Calculated properties

rev-vdW-DF2 gives Sn3S2Te4 [P3m1] (uniaxial strain ∥ [11-20]: +3%) a mean transverse strain ε_trans of -1.816 %.
DFT-HSE06 gives CoPtNiGa [P4/nmm] (remark: doubtful: it relaxed to a cell whose proportions differ from the given one's by over 8%) an average volume per atom of 13 A^3/atom.
DFT (LDA) gives Ni2B3 [P63/mmc] an average volume per atom of 8 A^3/atom.
Measurements on Ca2SiO4 (orthorhombic) at ambient pressure find a density of 2.97 g/cm³ (second of two orthorhombic forms listed). Measurements on Ca2SiO4 (α_HP, I4/mmm) at ambient pressure find a = 3.564, c = 11.66 Å. DFT-HSE06 predicts that K2NiF4-type Ca2SiO4 (under 8 GPa) has an a of 3.517 Å, a c lattice constant of 11.51 Å, a calculated density of 4.018 g/cc, a mean nearest-neighbour (NN) spacing of 1.915 Å, a min. Si–1NN distance of 1.758 Å and a longest Si bond length in the first coordination shell of 1.797 Å.
SCAN gives Nb [Im-3m] (+1.8% shear strain between [110] and [001]) an average DOS within approximately ±0.2 eV of the Fermi level of 1.489 states/eV per atom and an average band velocity magnitude at E_F of 5.742 10⁵ m/s.
DFT-r2SCAN predicts that LaPt2Zn3 [P6/mmm] (remark: doubtful) has an average DOS within approximately ±0.2 eV of the Fermi level of 0.393 states/eV per atom.
PBE0 predicts that In2Al3As3Sb2 [Imm2] ((001) in-plane biaxial strain of +1%) has a calculated band gap of 1.7 eV.
rVV10 predicts that VSn3S7Se [P3m1] has an average volume per atom of 23 A^3/atom.
SevenNet-0 (machine-learned potential) gives Co8TiMn3Ga4 [Pm-3m] an E_form of -0.3 eV per atom.
Measurements on Np (Pnma) find a volume of 19.22 Å³/atom (diffraction). DFT-r2SCAN gives alpha-Np an average volume per atom of 18 A^3/atom.
DFT-r2SCAN predicts that Sn4Ge2S3Te3 [P2/m] has an average volume per atom of 27 A^3/atom.
SevenNet-l3i5 (machine-learned potential) predicts that Ga4Al2N5P [Cm] (remark: without LO-TO splitting) has a highest phonon wavenumber at q = 0 (without LO–TO splitting) of 667 cm^-1.
DFT-r2SCAN predicts that Cs2Li2RhO4 [Immm] has a longest Cs bond length in the first coordination shell of 3.741 Å.
DFT-PBEsol predicts that Zr2Ti2C3 [C2/m] has a calculated band gap of 0.0 eV.
As measured, Fe2C (ε) at ambient pressure has a saturation moment per atom of 1.15 μB. PBEsol+SOC gives Fe2C [I4/mcm] (under 12 GPa) a magnetic moment per atom of 1.0 μB per atom.
DFT-PBEsol predicts that LaLuV2O8 [I-4m2] ((100) in-plane biaxial strain of -1.6%) has an electron effective mass m* of 1.14 m0.
PET-OMat-S+D3(BJ) (machine-learned potential) gives Be5STe4 [Imm2] a lowest ω_opt(Γ) (< 0 if imaginary) of 68.55 cm^-1.
vdW-DF-C09 gives SrCu2O2 [I4_1/amd] an average volume per atom of 14 A^3/atom.
MACE-MPA-0 (machine-learned potential) predicts that VGe2 [Fddd] has an average volume per atom of 16 A^3/atom.
PET-MAD-S 1.6 (machine-learned potential) predicts that In9SnBi2 [P4/mmm] has an E_form of 0.0 eV per atom.
DFT-r2SCAN gives Ca2Ag2MnNi7 [Pm] a calculated band gap of 0.0 eV.
PET-OMat-S (machine-learned potential) predicts that ScRuZn5 [P4/mmm] has a modulus of rigidity (Hill average) of 27.52 GPa, a Young's modulus (Voigt–Reuss–Hill average) of 73.95 GPa, a second-order elastic constant C11 of 130.4 GPa, a second-order elastic constant C12 of 24.58 GPa, a second-order elastic constant C13 of 76.70 GPa and a second-order elastic constant C33 of 104.7 GPa.
PET-MAD-S 1.6 (machine-learned potential) gives Mg3Pd4Al [I4/mmm] (remark: without LO-TO splitting) a highest phonon wavenumber at q = 0 (without LO–TO splitting) of 316 cm^-1.
MACE-MPA-0 (machine-learned potential) gives Ba2PtAl [R3m] an E_form of -0.6 eV per atom.
MACE-MPA-0 (machine-learned potential) predicts that CdZn7O8 [P3m1] has an average volume per atom of 13 A^3/atom.
DFT-PBEsol gives HT-TiPtGe [Pnma] a Debye characteristic temperature from elastic data of 360.6 K.
PET-OMat-S (machine-learned potential) predicts that Mg2NbN3 [Cmce] has an E_form of -0.7 eV per atom.
DFT (LDA) predicts that C6H28N6S6Ge2 [P-1] (remark: doubtful: the cell isn't fully relaxed) has a calculated min. direct gap of 2.625 eV.
DFT-PBEsol gives PtPd2Tl [P4/mmm] ((001) in-plane biaxial strain of -0.8%) a calculated band gap of 0.0 eV.
DFT-r2SCAN predicts that Ni8AgAu3 [P-6m2] (lattice fixed to that of Ni8AgIn3) has a calculated band gap of 0.0 eV.
MN15 predicts that wurtzite MgSe [P63mc] has an average volume per atom of 26 A^3/atom.
DFT-PBEsol predicts that Ag2Li2RhO4 [C2/m] has a magnetic moment per atom of 0.1 μB per atom.